Calculations on NbCo2Cu (Fm-3m) with DFT-r2SCAN yield a lowest optical phonon at the zone centre (negative if imaginary) of 212.8 cm⁻¹.
Calculations on CdPt5P (P4/mmm) with DFT-PBEsol yield a lowest optical phonon at the zone centre (negative if imaginary) of 62.04 cm⁻¹.
With DFT-PBEsol, we obtain for Na2CaHfTe4 (P2/m) ((001)-plane biaxial strain: -2.4%, cell clamped out of plane) a lowest optical phonon at the zone centre (negative if imaginary) of 47.38 cm⁻¹.
With DFT-r2SCAN, we obtain for Co2AuCu (P4/mmm) a lowest optical phonon at the zone centre (negative if imaginary) of 115.8 cm⁻¹.
With SG4, we obtain for NiGaGe (P4/nmm) a lowest optical phonon at the zone centre (negative if imaginary) of 95.24 cm⁻¹.
With r2SCAN+D3(BJ), we obtain for ScSb3SeTe5 (Pm) a lowest optical phonon at the zone centre (negative if imaginary) of 42.63 cm⁻¹.
Calculations on Zr4SiC2Sb (P-6m2) with DFT-PBEsol yield a lowest optical phonon at the zone centre (negative if imaginary) of 81.27 cm⁻¹.
With r2SCAN+rVV10, we obtain for Hf3Se4Te2 (P-3m1) a lowest optical phonon at the zone centre (negative if imaginary) of 17.52 cm⁻¹.
With DFT-PBEsol, we obtain for Al2B3N5 (I-4m2) a lowest optical phonon at the zone centre (negative if imaginary) of 207.7 cm⁻¹.
Calculations on CdHg4S2Se3 (Imm2) with DFT-PBEsol yield a lowest optical phonon at the zone centre (negative if imaginary) of 18.69 cm⁻¹.
With MACE-MPA-0 (machine-learned potential), we obtain for W2RuPt (Pmmm) a lowest optical phonon at the zone centre (negative if imaginary) of 86.59 cm⁻¹.
Calculations on zinc-blende GaSb (F-43m) (+1.5% biaxial strain in the (110) plane) with DFT-PBEsol yield a lowest optical phonon at the zone centre (negative if imaginary) of 211.8 cm⁻¹, a mean lattice thermal conductivity at 300 K of 29.93 W/(m K) and a mean lattice thermal conductivity at 300 K with a single isotope of each element of 30.65 W/(m K). In the lab, unstrained GaSb (F-43m) shows a thermal conductivity of 40 W/(m K) (300 K).
Calculations on HfNi5 (Cmmm) with DFT-PBEsol yield a lowest optical phonon at the zone centre (negative if imaginary) of 129.9 cm⁻¹.
Calculations on Sc6AlN7 (R-3) with DFT-r2SCAN yield a lowest optical phonon at the zone centre (negative if imaginary) of 208.6 cm⁻¹, a mean lattice thermal conductivity at 300 K of 13.04 W/(m K), a lattice thermal conductivity across the c axis at 300 K of 13.00 W/(m K), a lattice thermal conductivity along the c axis at 300 K of 13.13 W/(m K) and a mean lattice thermal conductivity at 300 K with a single isotope of each element of 13.04 W/(m K).
With vdW-DF2, we obtain for Heusler TiCu2Al (under uniaxial strain of +3% in the [110] direction, other dimensions fixed) a lowest optical phonon at the zone centre (negative if imaginary) of 119.8 cm⁻¹.
Calculations on VNi5 (C2/m) (under uniaxial strain of +1.5% in the [001] direction, other dimensions fixed) with PET-OMat-S (machine-learned potential) yield a lowest optical phonon at the zone centre (negative if imaginary) of 169.7 cm⁻¹.